1. orthorhombic Sc2GeS5 (Imm2): r2SCAN+rVV10 magnetic moment 0.0 μB/atom
2. Ba2ScCrN4 (C2/m): DFT-r2SCAN crystal density 5.00 g/cc, ΔE vs. competing phases 160 meV per atom, cohesive energy of the solid 5.01 eV/atom
3. trigonal LiBi2AsTe2 (P-3m1): r2SCAN+rVV10 computed smallest direct band-gap energy E_g,dir 0.69 eV
4. orthorhombic NiCrO4 (Cmcm): r2SCAN+U site magnetic moment (max.) 1.67 μ_B, net magnetization 0.00 T, E(lowest non-FM order) − E(FM) -6 meV per magnetic atom
5. (103)-oriented orthorhombic ZnGeSb2 surface (Pmma): r2SCAN+rVV10 work function Φ 4.3 eV
6. rhombohedral Mo2(BO3)F3 (R32): DFT-r2SCAN site magnetic moment (max.) 1.67 μ_B, net magnetization 0.00 T, E(lowest non-FM order) − E(FM) -54 meV per magnetic atom
7. (11-1)-oriented monoclinic Cs2TlGeTe4 surface (C2): DFT-r2SCAN (remark: perhaps lowered by a distortion) surface energy σ 0.2 J/m^2
8. rutile HfO2: DFT-HSE06 computed E_gap 5.6 eV; vs lab value: HfO2 (monoclinic, P21/c): band gap = 6.0 eV (approximate)
9. trigonal Fe2UO6 (P-31m): DFT-r2SCAN crystal density 7.19 g/cc, ΔE vs. competing phases 44 meV per atom, cohesive energy of the solid 5.87 eV/atom
10. triclinic GdZrO4 (P-1): DFT-r2SCAN mean atomic volume 13 Å³ per atom
11. CoPd2Zn3 (P4/mmm): DFT-PBEsol K_0 176 GPa
12. monoclinic ScSn2Bi3 (Pm), spin-restricted: r2SCAN+rVV10 formation energy from the elements -0.2 eV/atom
13. NaCl-type BaS: r2SCAN+rVV10 formation energy from the elements -2.4 eV/atom; vs lab value: formation enthalpy = -460 kJ/mol (298 K, tabulated standard enthalpy)
14. trigonal Na2Mn9SiO12 (P3m1): r2SCAN+U (remark: the magnetic order is undecided) site magnetic moment (max.) 3.95 μ_B, net magnetization 0.18 T, E(lowest non-FM order) − E(FM) -122.8 meV per magnetic atom
15. orthorhombic BaCo2O3 (Fdd2): r2SCANh computed smallest direct band-gap energy E_g,dir 3.18 eV, crystal density 5.81 g/cc, ΔE vs. competing phases 110 meV per atom
16. (133)-oriented orthorhombic Mn2B surface (Fddd): DFT-r2SCAN work function Φ 4.3 eV
17. Sc2SiSe5 (C2/m): r2SCAN+rVV10 formation energy from the elements -1.4 eV/atom
18. rhombohedral Cr2CAs (R-3m): DFT-r2SCAN K_0 167 GPa
19. tetragonal Sn2MoO4 (P42/m): r2SCAN+rVV10 formation energy from the elements -1.7 eV/atom
20. rhombohedral K2Fe8O13 (R-3m): r2SCAN+U mean atomic volume 13 Å³ per atom
21. tetragonal Cs2MnI2Cl4 (I4/mmm): DFT-HSE06 formation energy from the elements -1.4 eV/atom
22. (103)-oriented tetragonal LuYCo2C2 surface (P-4m2): DFT-r2SCAN surface energy σ 2.2 J/m^2
23. cubic Mn2Sc2SiF6 (Fd-3m): r2SCAN+U net magnetic moment per magnetic atom with unconstrained spin directions 5.00 μ_B
24. rhombohedral BaAl2Sb2O7 (R32): DFT-r2SCAN shear modulus 25 GPa, E-modulus 65 GPa
25. Na15Sn4IO18F2 (P2): r2SCAN+rVV10 shear modulus 48 GPa, E-modulus 118 GPa
26. monoclinic Sn2VO4F (P21/c): r2SCAN+rVV10 mean atomic volume 13 Å³ per atom
27. monoclinic SrMgIn2O5 (C2/m): DFT-r2SCAN magnetic moment 0.0 μB/atom
28. MnCo2As (I-4m2): DFT-r2SCAN mean atomic volume 13 Å³ per atom
29. triclinic SrCuScF6 (P-1): DFT-r2SCAN crystal density 4.71 g/cc, ΔE vs. competing phases 66 meV per atom, cohesive energy of the solid 5.23 eV/atom
30. (101)-oriented tetragonal CrSi2 surface (I4/mmm), spin-restricted: DFT-PBEsol work function Φ 5.0 eV; vs lab value: CrSi2 (P6222): work function = 3.78 eV
31. BiRuO4 (P1): DFT-HSE06 magnetic moment 0.0 μB/atom
32. SrHgS2 (R-3m): DFT-HSE06 computed E_gap 3.1 eV